DFT results

Calculations on Cs2GaF5 (#62) with HSE06 yield a theoretical least direct gap of 8.19 eV. Calculations on BaSr2MgSi2O8 (#164) with HSE06 yield a theoretical least direct gap of 6.83 eV, a theoretical band gap with spin-orbit coupling of 6.66 eV, a density of 4.71 g/cm³ and an energy above competing phases of -4 meV/atom. Calculations on Ba3SeO6 (#12) with HSE06 yield a theoretical least direct gap of 4.62 eV and a theoretical band gap with spin-orbit coupling of 4.54 eV. With r²SCAN+U, we obtain for NaV2O4 (#15) a theoretical least direct gap of 0.48 eV. With r²SCAN+rVV10, we obtain for Cd5Te4Se (#44) a theoretical least direct gap of 1.00 eV. Experiment gives Cd5Te4Se (alloy, F-43m) a band gap of 1.43 eV (photoluminescence). With HSE06, we obtain for Ag3(NO3)Se (#198) a theoretical least direct gap of 2.26 eV and a theoretical band gap with spin-orbit coupling of 2.25 eV. Calculations on zinc blende BePo with HSE06 yield a theoretical least direct gap of 2.44 eV and a theoretical band gap with spin-orbit coupling of 1.41 eV. With r²SCAN+U, we obtain for RbBa2Cr2F11 (#139) a theoretical least direct gap of 4.17 eV. Calculations on CuGa3As2Te2 (#42) with HSE06+D3 yield a theoretical least direct gap of 1.21 eV, a theoretical band gap with spin-orbit coupling of 1.01 eV, a density of 5.82 g/cm³ and an energy above competing phases of 59 meV/atom. With HSE06, we obtain for CdBeS2 (#33) a theoretical least direct gap of 3.63 eV and a theoretical band gap with spin-orbit coupling of 3.62 eV. With HSE06, we obtain for Mg2SnO4 (P4122) a theoretical least direct gap of 4.86 eV. Calculations on Cs2PbO2 (#2) with HSE06 yield a theoretical least direct gap of 2.69 eV, a theoretical band gap with spin-orbit coupling of 2.68 eV, a density of 5.67 g/cm³ and an energy above competing phases of -18 meV/atom.